DFT results

crystal; space group; system; method; remark; result; observed
Be2CaGe2; Cmme, No. 67; In_Ge (5-fold site), 1 of 12 replaced; PET-OMAD-S (machine-learned potential); -; substitution energy 1.25 eV; -
wurtzite magnesium oxide(10-10) surface; P63mc, No. 186; 8.6 Å thick layer; HSE06@PBE; -; ionization energy 6.78 eV; MgO (Fm-3m): ionisation energy = 6.7 eV (MIES)
In2NAs; P-4m2, No. 115; -; GGA-PBE; doubtful; density of states within about 0.4 eV of the Fermi level 0.156 states/eV per atom; -
WSSe; C2/m, No. 12; two-dimensional (2D) nanosheet, 2 monolayers; DFT-LDA; -; theoretical band gap 1.20 eV; WSSe (P3m1): optical gap = 1.89 eV (film, 1 layer, 4 K, reflectance contrast and photoluminescence)
Ni2Fe5; C2/m, No. 12; -; PET-OMat-S (machine-learned potential); -; formation energy 0.04 eV/atom; -
NbTaNa2O6; P4/mmm, No. 123; -; revPBE; doubtful; mean electron effective mass 0.41 m_e; -
9R-ZnS; R3m; (11-20) surface, 5.8 Å film; DFT-LDA; -; electron affinity 3.47 eV; ZnS (zincblende, F-43m): electron affinity = 3.9 eV
Si2CGe; P3m1, No. 156; -; GGA-PBE; -; density of states within about 0.4 eV of the Fermi level 0.219 states/eV per atom; -
Cr2NbTa3N6; P3, No. 143; -; GGA-PBE; -; "density of states within about 0.4 eV of the Fermi level 0.331 states/eV per atom; spin polarisation near the Fermi level 58.65 %"; -
Co2RuTa; P4/mmm, No. 123; -; r2SCAN meta-GGA; -; density of states within about 0.4 eV of the Fermi level 0.928 states/eV per atom; -
C14 Mg2Sr; P63/mmc, No. 194; -; GGA-PBE; -; density of states within about 0.4 eV of the Fermi level 0.719 states/eV per atom; -
AgInAsI; R3m; -; PET-OMat-S+D3(BJ) (machine-learned potential); -; volume 31.3 Å³/atom; -
IrNi2Cu; Pmmm; -; GGA-PBE; -; formation energy 0.05 eV/atom; -
HgCaGeSe3; P-6, No. 174; In_Ge, 1 of 6 replaced; optB88-vdW; doubtful: it includes the strain energy of another functional's geometry; substitution energy -0.58 eV; -
rock-salt LiBr; Fm-3m; (001) surface, 8.3 Å film; GGA-PBEsol; -; ionization energy 6.57 eV; -
Al8CuRhPtCo; Cmmm, No. 65; -; SCAN; -; density of states within about 0.4 eV of the Fermi level 0.395 states/eV per atom; -
vanadium (V); Im-3m, No. 229; (110) surface, 4.2 Å thick layer; MACE-MPA-0 (machine-learned potential); -; surface energy 2.37 J/m2; V (bcc, Im-3m): mean surface energy = 2.5 J/m²
BiSb5Se9; -; two-dimensional (2D) nanosheet; HSE06 hybrid DFT; doubtful: it includes the strain energy of another functional's geometry; energy of mixing from Sb2Se3 and Bi2Se3 as such sheets -1.086 meV/atom; -
KCsGe2I6; R3m, No. 160; -; GGA-PBEsol; -; mean electron effective mass 0.20 m_e; -
MnP-type palladium monosilicide; -; -; revPBE; -; density of states at the Fermi level 0.230 states/eV per atom; -
W3NbS4Se4; P3m1, No. 156; -; PBE+D3(BJ); -; "lattice constant a 3.250 Å; lattice constant c 24.76 Å"; -
InAlPSb; P3m1; -; GGA-PBE; doubtful; density of states within about 0.2 eV of the Fermi level 0.079 states/eV per atom; -
CdI2-type hafnium disulfide; -; two-dimensional (2D) nanosheet, 3 monolayers; PBE+D3(BJ); -; "mean distance to the nearest neighbour 2.538 Å; height between the outermost atoms 14.46 Å; mean spacing of the layers 5.772 Å"; -
pseudobrookite-type trititanium pentoxide(001) surface; -; 9.9 Å thick layer; GGA-PBEsol; -; work function 3.22 eV; -
Pt3SSe5; R3; -; PBE+D3(BJ); doubtful; density of states within about 0.2 eV of the Fermi level 0.203 states/eV per atom; -
MoHfCN; P3m1, No. 156; Vac_Mo⁰, 36-atom cell, chemical potentials of the pure elements; GGA-PBE; -; formation energy 3.17 eV; -
wurtzite cadmium selenide; P63mc, No. 186; -; HSE06 hybrid DFT; -; theoretical band gap 1.64 eV; band gap = 1.74 eV (300 K)
BST50 (BaSrTi2O6); P4mm, No. 99; -; GGA-PBE; -; "lattice constant a 3.957 Å; lattice constant c 8.176 Å"; -
SiGe2; P3m1, No. 156; -; r2SCAN meta-GGA; -; "lattice constant a 3.952 Å; lattice constant c 19.36 Å"; -
ZnMgSSe(11-20) surface; P3m1, No. 156; 12.1 Å thick layer; GGA-PBE; -; surface energy 0.29 J/m2; -
B20 nickel monosilicide(001) surface; -; 8.9 Å thick layer; r2SCAN meta-GGA; -; "mean distance to the nearest neighbour 2.307 Å; distance between the film's outermost nuclei 7.628 Å; shortest distance between two atoms 2.254 Å"; -
Sc2AgGeN4; P-6m2; Mo substituting for Sc, 1 in 8; GGA-PBEsol; doubtful; substitution energy 1.67 eV; -